DFT results

When LuNiGa5 (P4/mmm) (+4.5% biaxial strain in the (001) plane) is calculated with MS-B86bl, the calculated band gap is 0.00 eV.

When Sr2PtAuGa12 (I4/mmm, no. 139) (with the lattice vectors of Sr2PtAuAl12) is calculated with DFT-r2SCAN, the density of states within about 0.4 eV of the Fermi level is 0.277 states/eV per atom.

We ran DFT-PBEsol on Ba2SiO2S2 (P21/m, no. 11) and found that its calculated smallest direct gap is 3.055 eV.

We ran HISS+SOC on Lu2AsTe (P3m1, no. 156) (remark: doubtful: it includes the strain energy of another functional's geometry) and found that its energy relative to the P63/mmc order is 56.32 meV/atom.

We ran DFT (LDA) on cobalt metagermanate (R32, no. 155) and found that its density of states within about 0.2 eV of the Fermi level is 0.697 states/eV per atom, its spin polarisation near the Fermi level is -99.97 % and its largest spin moment on one atom is 2.604 μB. In experiments on CoGeO3 (C2/c), the ordered moment is 4.39 μB (single crystal, for Co, 3 K, single-crystal neutron diffraction).

We ran LAK on Ir3Ga (Fm-3m, no. 225) and found that its net moment is 0.73 μB per atom.

When Ti2GeN (P63/mmc, no. 194) (+4.5% [0001]/[1-100] shear strain) is calculated with TPSS, the density of states within about 0.2 eV of the Fermi level is 0.533 states/eV per atom.

When Na2MoF6 (P-31m, no. 162) is calculated with MS1, the net moment is 0.22 μB per atom.